monoclinic zinc metastannate (ZnSnO₃) (space group P2/c) | DFT-PBE | unit-cell parameter a: 7.973 Å | unit-cell edge length b: 5.298 Å | lattice parameter c: 5.537 Å | angle between the a and c axes of the conventional cell: 91.02 degrees
rock-salt barium telluride | DFT-PBEsol | theoretical VBM–CBM gap: 1.42 eV
tetragonal CsRb₃Cl₂Br₂ (space group I4/mmm) | PBE+D3 | Voigt–Reuss–Hill shear modulus: 6.19 GPa | Hill-averaged Young's modulus: 15.77 GPa | highest Gamma-point phonon wavenumber of the calculated cell: 108.5 cm^-1 | energy relative to the composition-weighted average of Cs₂ClBr and Rb₂ClBr in their P4/mmm forms: 3.620 meV/atom | polycrystalline Poisson's ratio ν (Hill average): 0.275 | longitudinal sound velocity v_l (polycrystalline): 2.584 km/s
trigonal Cd₃Zn₃S₅Se (space group P3m1), neutral Zn vacancy (VZn) (site 1 of 3), 36 atoms/cell | DFT (LDA) (remark: doubtful) | net μ_spin per cell: 0.184 μB | largest on-site spin moment: 0.051 μB
orthorhombic Hg₂Zn₃SeTe₄ (space group Imm2) | SevenNet-0 (machine-learned potential) | formation energy from the elements: -0.38 eV atom⁻¹
monoclinic Sn₂Pb₂Ge₄SeS₇ (space group Cm) | PET-OMat-S (machine-learned potential) (remark: doubtful: it includes the strain energy of another functional's geometry) | formation energy from the elements: -0.36 eV atom⁻¹
monoclinic Al₂GeSiO₇ (space group Cm) | DFT-PBEsol | theoretical VBM–CBM gap: 3.67 eV
rutile TiO2 (space group P42/mnm), (001) surface, 5.9 Å film | DFT-PBE | E_vac − E_VBM: 6.88 eV; vs measured: ionisation energy = 7.36 eV (single crystal, (001) face, photoelectron spectroscopy)
W4S5Se3 (space group Cm), sheet, 2 layers | PBE+D3(BJ) (remark: doubtful) | CBM depth below vacuum: 3.38 eV
(100)-oriented orthorhombic MgZr₂TiBi₂ surface (space group Immm), 4.2-Å-thick slab | DFT-PBE | DOS within ~0.2 eV of E_F: 1.220 states/eV per atom
TiTaAl6 (space group P4/mmm), V substituting for Ti, under +1% of biaxial strain in the (001) plane, 1 in 4 | DFT-PBE | DOS within ~0.4 eV of E_F: 0.314 states/eV per atom
(111)-oriented cubic PdCd₃ surface (space group Pm3̄m), 7.2-Å-thick slab | DFT-PBEsol | E_surf: 0.77 J m⁻²
orthorhombic TiIrO₄ (space group Pmmm), substitutional F on the O site (FO) (next to 1 Ir and 2 Ti), site fraction 1/16 | SevenNet-l3i5 (machine-learned potential) | substitution energy: -0.80 eV
(100)-oriented monoclinic PdAg₂ surface (space group C2/m), 4.2-Å-thick slab | DFT-PBEsol | E_surf: 1.58 J m⁻²
monoclinic MgZnW₂O₈ (space group P2) | MACE-MPA-0 (machine-learned potential) | V/N: 11.6 Å3/atom
YAlSi (space group Cmcm), neutral Si vacancy, 36-atom cell, from the pure elements | PET-OMat-S (machine-learned potential) | E_f: 1.36 eV
(112̄0)-oriented trigonal AuAlTe₂ surface (space group P3m1), 4.4-Å-thick slab | DFT-PBEsol | E_vac − E_VBM: 5.49 eV
orthorhombic PZT 50/50 (Pb₂ZrTiO₆) (space group Pmm2) | PBE0 | theoretical widest band gap in the vicinity of the Fermi level: 4.123 eV | theoretical energy of the lowest unoccupied state relative to the highest occupied state: 4.123 eV
tetragonal tantalum nitride (TaN) (space group I4₁md) | DFT (r2SCAN) | elastic stiffness coefficient c44: 248.7 GPa | polycrystalline Poisson's ratio ν (Hill average): 0.199 | longitudinal sound velocity v_l (polycrystalline): 6.920 km/s | speed of sound (shear waves, polycrystal): 4.243 km/s | Θ_D (elastic): 631.4 K
orthorhombic Sn₂TiSiO₈ (space group Immm) | MS2 | average electron effective mass: 1.10 m_0
trigonal Mg₂CdZn₃Te₆ (space group P3m1), neutral Mg vacancy (VMg) (site 1 of 2), 36-atom supercell, elemental reference states | DFT-PBEsol (remark: doubtful) | E_f: 3.32 eV
orthorhombic Ga₅P₂As₃ (space group Imm2) | PET-OMAD-S+D3(BJ) (machine-learned potential) | K_0: 75 GPa
trigonal Ga₄PAsSb₂ (space group P3m1), neutral As on the Sb site (AsSb) (site 2 of 2), 32 atoms/cell | hybrid DFT (HSE06) (remark: doubtful: the step to a band edge, which was taken from another method's bands, may not hold here) | theoretical energy of the lowest unoccupied state relative to the highest occupied state: 0.000 eV
rhombohedral NaLiTaNbO₆ (space group R3) | SCAN (remark: doubtful: it includes the strain energy of another functional's geometry) | formation energy from the elements: -2.81 eV atom⁻¹
orthorhombic titanium monosilicide (TiSi) (space group Cmmm) | WC | DOS within ~0.2 eV of E_F: 0.533 states/eV per atom
(110)-oriented cubic VPtSi surface (space group F4̄3m), 4.1-Å-thick slab | DFT-PBEsol | E_surf: 1.98 J m⁻²
(010)-oriented orthorhombic Hf₃CN₂ surface (space group Immm), 4.6-Å-thick slab | DFT-PBE | theoretical VBM–CBM gap: 0.00 eV
NiFe, slab cut parallel to the (001) plane, ~9 Å thick ({10-10} of the parent hexagonal lattice) | DFT-PBEsol | net magnetic moment μ: 1.66 μB per atom
(101̄1)-oriented ilmenite-type lithium niobate surface (space group R3̄), 8.7-Å-thick slab | r2SCAN+D3(BJ) | E_surf: 1.07 J m⁻²
(110)-oriented zinc-blende mercury selenide surface, 17.4-Å-thick slab | DFT (r2SCAN) | E_vac − E_VBM: 5.47 eV; vs measured: HgSe (F-43m): ionisation energy = 5.8 eV (photoelectric threshold)
cubic AgCdSb (space group F4̄3m) | PET-OMAD-S (machine-learned potential) | V/N: 23.4 Å3/atom
rhombohedral Sn₃SiO₈ (space group R3̄), substitutional F on the O site (FO) (next to 3 Sn), site fraction 1/16 | DFT-PBE | theoretical widest band gap in the vicinity of the Fermi level: 0.284 eV | theoretical energy of the lowest unoccupied state relative to the highest occupied state: 0.000 eV